First-principles data

According to LAK, BaSrHfTiO$_6$ [F$\bar{4}$3m, #216] has a calculated band gap of 3.0 eV.
At the DFT-r2SCAN level, Zn3Al2S6 [R3] shows a calculated band gap of 3.2 eV.
According to HSE06@PBE, W$_2$Se$_3$Te [P3m1, #156] has a calculated band gap of 1.1 eV.
According to DFT-PBEsol, Ti$_3$NiSi$_4$ [Pm, #6] (+1.5% strain along the [010] axis, no transverse cell relaxation) has a calculated band gap of 0.0 eV.
According to DFT-PBE, L12 PdFe3 [Pm-3m] (no spin) has a calculated band gap of 0.0 eV.
According to HSE06@PBE, SrPbAsBr [Pmm2, #25] has a calculated band gap of 0.8 eV.
According to DFT-HSE06, RuAsP [Pmn21] (-2.25% uniaxial strain along [001]) has a calculated band gap of 1.0 eV. Experimentally, unstrained RuAsP (phase not stated) has a band gap of 0.8 eV.
According to DFT-PBEsol, Mn$_3$Co$_3$Pt$_2$ [P4mm, #99] (-1% (001) biaxial strain) (remark: not the ground state) has a calculated band gap of 0.0 eV.
At the DFT-PBE level, AuGaAl2Sb4 [Cm] shows a calculated band gap of 0.0 eV.
According to rVV10, ScBaPI$_2$ [P$\bar{6}$m2, #187] (at p = 6 GPa) has a calculated band gap of 0.5 eV.
According to DFT (LDA), AuCuIn [P63/mmc] has a calculated band gap of 0.0 eV.
According to WC, BaHfO$_2$S [P4/mmm, #123] has a calculated band gap of 2.0 eV.
At the WC level, Mg2CdZnO4 [Pm] shows a calculated band gap of 1.2 eV.
According to DFT-HSE06, wurtzite GaN [P6$_3$mc, #186] has a calculated band gap of 3.4 eV. Experiment gives GaN (P63mc) a band gap of 3.4 eV (bulk).
According to WC, ZrSiO$_4$ [Cmmm, #65] has a calculated band gap of 1.4 eV. In experiments on ZrSiO4 (I41/amd), the band gap is 7.1 eV (estimate from synchrotron-excited luminescence spectra).
According to DFT-HSE06, sphalerite (ZnS) has a calculated band gap of 3.2 eV. In the lab, it shows a band gap of 3.54 eV (sphalerite, 298 K).
At the LAK level, half-Heusler TiCoSb (-3% biaxial strain in (111), no Poisson relaxation) shows a calculated band gap of 1.3 eV.
According to HSE06+D3(BJ), Cs$_3$Bi [Fm$\bar{3}$m, #225] has a calculated band gap of 0.8 eV. As measured, it has a band gap of 0.55 eV (β).
According to DFT-PBE, Nb4CNS2 [P-3m1] has a calculated band gap of 0.0 eV.
According to HSE03, TaNbP2 [Imm2] (remark: doubtful: the step to a band edge, which was taken from another method's bands, may not hold here) has a calculated band gap of 0.0 eV.
At the HSEsol level, Na$_3$PS$_2$Se$_2$ [P2$_1$, #4] shows a calculated band gap of 2.4 eV.
At the DFT-HSE06 level, vacancy-ordered double perovskite Cs$_2$SnI$_6$ (-1% uniaxial deformation along [001]) shows a calculated band gap of 1.0 eV.
According to revPBE+D3, Cu$_2$InAlO$_4$ [P$\bar{3}$m1, #164] has a calculated band gap of 0.7 eV.
At the RPBE level, Cs2ZrF4Cl2 [P4/mmm] shows a calculated band gap of 0.0 eV.